Computed values

The (111) surface of C in Fd-3m (14.4 Å film, hydrogen-capped) was studied in PBEsol, where its excess energy per unit surface area vs. the bulk and free H<sub>2</sub> molecules equals -0.926 J/m2.
Within PBEsol, the (11-20) surface of Sn2Si3C4Ge in R3m (6.8 Å film) is found to have a surface formation energy of 1.40 J/m2.
Within PBE+D3(BJ), VSSe in P6<sub>3</sub>mc, #186 is found to have a net spin moment of 0.27 μB/atom.
Ga substituting for Fe in BaFe2Al9 in P6/mmm (1 in 4) was studied in LDA, where its D(E) averaged from about 0.4 eV below to about 0.4 eV above E<sub>F</sub> equals 0.308 states/eV per atom.
A sheet of MoSeTe in P-3m1 (2 layers) was studied in HSE06@PBE, where its calculated smallest valence-to-conduction band gap at the same k-point equals 1.925 eV.
Within WC, the (11-20) surface of YAlO3 in R-3c (10.5 Å film) (remark: doubtful: it includes the strain energy of another functional's geometry) is found to have a surface formation energy of 1.58 J/m2.
B1 PbS(110) surface (12.5 Å film) was studied in PBE, where its calculated band gap equals 1.07 eV. Experimentally, bulk PbS (Fm-3m) has a band gap of 0.46 eV (powder, diffuse reflectance).
Within PBE, palladium on the germanium site in SiGeO<sub>4</sub> in Cmmm, #65 (1 in 4) is found to have a calculated widest DOS gap near the Fermi level E<sub>F</sub> of 0.803 eV and a calculated E<sub>LUMO</sub> − E<sub>HOMO</sub> of 0.803 eV.
Within PBEsol, O substituting for C in rock-salt ZrC in Fm-3m (1 in 16) is found to have a D(E) averaged from about 0.4 eV below to about 0.4 eV above E<sub>F</sub> of 0.188 states/eV per atom.
Within PBE+D3(BJ), In<sub>2</sub>SeS in P-3m1, #164 is found to have an enthalpy of formation of -0.52 eV atom⁻¹.
HfTiSi<sub>4</sub>(110) surface in F222, #22 (6.3 Å film) was studied in MACE-MPA-0 (machine-learned potential), where its surface formation energy equals 1.98 J/m2.
A neutral Al vacancy (next to 2 Co, 4 Rh and 2 Ru) in RuRhCoAl3 in Amm2 (24-atom cell) was studied in PBEsol, where its avg. 1NN radial relaxation around the defect (+ outward, − inward) equals -0.035 Å and its maximum host-atom displacement equals 0.045 Å.
Within PBE+D3(BJ), Cs<sub>2</sub>O(11-20) surface in R-3m, #166 (10.7 Å film) is found to have an E<sub>vac</sub> − E<sub>CBM</sub> of 1.56 eV. As measured, Cs2O (R-3m) has an electron affinity of 0.6 eV (n-type).
A neutral chlorine vacancy defect (site 4 of 6) in Ru<sub>2</sub>Cl<sub>3</sub>Br<sub>3</sub> in Pm, #6 (32-atom cell) was studied in r²SCAN (remark: doubtful), where its D(E) averaged from about 0.4 eV below to about 0.4 eV above E<sub>F</sub> equals 0.525 states/eV per atom.
Within PBE, a free-standing 2D crystal of IrAsI in P3m1, #156 (4 layers) is found to have a D(E) averaged from about 0.2 eV below to about 0.2 eV above E<sub>F</sub> of 0.535 states/eV per atom.
Within r²SCAN, a neutral hafnium vacancy defect in t-HfO<sub>2</sub> (24-atom cell) is found to have an avg. 1NN radial relaxation around the defect (+ outward, − inward) of 0.095 Å and a maximum host-atom displacement of 0.290 Å.
A free-standing 2D crystal of Sb<sub>2</sub>OS<sub>2</sub> in C2/m, #12 (2 layers) was studied in rev-vdW-DF2, where its CBM effective mass equals 1.14 m_0.
A neutral tin vacancy defect (site 1 of 2) in Sn<sub>3</sub>N<sub>4</sub> in P31c, #159 (28-atom cell) was studied in PBEsol, where its net μ<sub>spin</sub> per cell equals 4 Bohr magnetons and its maximum atom-resolved spin moment equals 0.697 Bohr magnetons.
InGa<sub>2</sub>As<sub>3</sub>(11-20) surface in P3m1, #156 (4.2 Å film) was studied in WC, where its E<sub>vac</sub> − E<sub>CBM</sub> equals 3.56 eV.
Within PBEsol, PdNi<sub>5</sub> in P2/m, #10 (remark: without LO-TO splitting) is found to have a highest optical phonon frequency at Γ of 307 1/cm.
Within r²SCAN, orthorhombic WP(001) surface (12.5 Å film) is found to have a D(E) averaged from about 0.2 eV below to about 0.2 eV above E<sub>F</sub> of 0.487 states/eV per atom.
Within PW91, In<sub>2</sub>PSb(11-20) surface in R3m, #160 (8.8 Å film) is found to have an E<sub>vac</sub> − E<sub>VBM</sub> of 4.75 eV.
ilmenite-type LiNbO<sub>3</sub>(10-11) surface (17.3 Å film) was studied in PBE, where its average nearest-neighbor distance equals 1.916 Å, its separation of the film's two opposite outermost atomic planes equals 16.67 Å and its minimum atomic pair distance r<sub>min</sub> equals 1.769 Å.
A neutral zirconium vacancy defect (4-fold site) in HfZr<sub>2</sub>TiO<sub>8</sub> in I-4, #82 (24-atom cell) was studied in PBEsol, where its net μ<sub>spin</sub> per cell equals 4 Bohr magnetons and its maximum atom-resolved spin moment equals 0.531 Bohr magnetons.
Within PW91, a (010) film of Ga2AlAsSb2 (about 9 Å thick ({100} on the underlying tetragonal axes), with P for the outermost As) is found to have an E<sub>vac</sub> − E<sub>VBM</sub> of 4.75 eV.
A sheet of YOI in P4/nmm (1 layer) was studied in PBEsol (remark: doubtful: it includes the strain energy of another functional's geometry), where its enthalpy of formation equals -2.92 eV atom⁻¹.
Within PBE, Li<sub>2</sub>GaAlO<sub>4</sub>(010) surface in C2/m, #12 (4.3 Å film) is found to have a surface formation energy of 1.76 J/m2.
Sn<sub>2</sub>Ge<sub>4</sub>Se<sub>3</sub>Te<sub>3</sub>(010) surface in Cm, #8 (12.5 Å film) was studied in r²SCAN (remark: doubtful: it includes the strain energy of another functional's geometry), where its surface formation energy equals 0.18 J/m2.
Within PBEsol, a neutral sodium-on-arsenic antisite defect in NaFeAs in P4/nmm, #129 (24-atom cell) (remark: doubtful) is found to have an avg. 1NN radial relaxation around the defect (+ outward, − inward) of -0.093 Å and a maximum host-atom displacement of 0.287 Å.
Ti2GeSi3 in C2 was studied in PET-MAD-S 1.6 (machine-learned potential), where its enthalpy of formation equals -0.48 eV atom⁻¹.
Within PBE+D3(BJ), the (010) surface of Al3GaP4 in Cm (3.9 Å film) is found to have an E<sub>vac</sub> − E<sub>CBM</sub> of 3.62 eV.
Within PBE+D3, the (11-20) surface of GaAlO3 in R3c (9.9 Å film) is found to have an E<sub>vac</sub> − E<sub>CBM</sub> of 4.93 eV.